DFT results

Be11Si7O22N2 (P1); r²SCAN; volume 9.0 Å³/atom
HfTi2O6 (P42/mnm); r²SCAN; volume 11.1 Å³/atom
HgCo2O4 (Fd-3m); r2SCAN+U; volume 10.7 Å³/atom
GaAlP2 (I-42d); r²SCAN; volume 20.4 Å³/atom
Ti3Ni20P6 (R3m); r²SCAN; volume 11.1 Å³/atom
NaPd3Hg5 (Aem2); r²SCAN; volume 21.5 Å³/atom
Ge4Se3S (P-1); r2SCAN+D4; volume 23.3 Å³/atom
NaNbO2 (P-6m2); r²SCAN; volume 10.9 Å³/atom; vs experimental value: NaNbO2 (P63/mmc): volume 11.01 Å³/atom (diffraction)
TiNbRu2 (Fm-3m); GGA-PBEsol; volume 14.8 Å³/atom
Th3P4 (I-43d); r2SCAN+rVV10; volume 23.1 Å³/atom; vs experimental value: volume 22.72 Å³/atom (diffraction)
Zn4SiO6 (P21); r²SCAN; volume 12.1 Å³/atom
MnCl2 (Fd-3m); r2SCAN+U+rVV10; volume 23.2 Å³/atom
K4Pd2PoSe2S (Cm); vdW-DF-cx; volume 27.8 Å³/atom
As2SeS2 (P21/c); r2SCAN+rVV10; volume 24.3 Å³/atom
Y3Ga8C6 (P6/mmm); rev-vdW-DF2; volume 16.9 Å³/atom
Na2Pt2Ge (Immm); r²SCAN; volume 20.2 Å³/atom
BaCa2WO6 (R3); r2SCAN+U; volume 14.2 Å³/atom
Mo2SiSe2S4 (C2/m); optB86b-vdW; volume 18.9 Å³/atom
Mg4HgCd4S9 (P3m1); r²SCAN; volume 24.3 Å³/atom
Ce2Ta3Nb3Se6S6 (P-62m); r²SCAN; volume 22.3 Å³/atom
PdIBr (I-4); r²SCAN; volume 30.7 Å³/atom
Pd16B3 (C2/c); r²SCAN; volume 13.9 Å³/atom
Re2GaGe2Si (P4mm); r²SCAN; volume 14.2 Å³/atom
LuNiC2 (Cm); r²SCAN; volume 11.4 Å³/atom
GeSb2Te4 (R3m); r2SCAN+rVV10; volume 31.1 Å³/atom
antiperovskite Sc3InB (Pm-3m); GGA-PBEsol; volume 19.9 Å³/atom; vs experimental value: volume 18.96 Å³/atom (diffraction)
LiMg3HgAuAl2O8 (P2/m); r2SCAN+rVV10; volume 10.2 Å³/atom
HfSn6S8 (Fm-3m); r²SCAN; volume 25.3 Å³/atom
V2Mo2C3 (C2/m); r²SCAN; volume 10.8 Å³/atom
AgGa2Si2As5 (C2); r²SCAN; volume 22.4 Å³/atom
ZnInON (Pca21); r2SCAN+rVV10; volume 13.6 Å³/atom
CdIn2GeN4 (Pnma); r²SCAN; volume 14.6 Å³/atom